Simulation summary

With r2SCAN, we obtain for NbRhSi (space group Pnma, #62) a cell volume per atom of 15 Å³ per atom. In experiments on NbRhSi (Pnma), the volume is 14.48 Å³/atom (diffraction).

Calculations on BeAl3B5 (space group P-62m, #189) with PBE yield a theoretical density of 2.97 g/cc, an energy relative to the most stable decomposition products of 79 meV/atom, a cohesive energy of 5.00 eV per atom and a density of states at the Fermi level of 0.15 per eV per atom.

Calculations on Eu2MgZn (space group Fm-3m) with PBE yield a net spin moment of 0.0 μB per atom.

Calculations on Ca4MnO5 (space group R-3m, #166) with r2SCAN yield a cell volume per atom of 13 Å³ per atom.

Calculations on LuRh3IrB4 (space group P21/m) with r2SCAN yield a theoretical density of 11.50 g/cc, an energy relative to the most stable decomposition products of 33 meV/atom, a cohesive energy of 6.44 eV per atom and a density of states at the Fermi level of 0.42 per eV per atom.

With r2SCAN, we obtain for Lu3Ni2CuGa3 (space group P-62m, #189) (no spin) a cell volume per atom of 17 Å³ per atom.

With HSE06+D3, we obtain for BiTaO4 (space group I41/a) a formation energy per atom of -2.2 eV per atom.

With r2SCAN, we obtain for Sn2SbSe2I3 (space group Cmc21) an electronic contribution to the dielectric constant from r2SCAN of 9.20.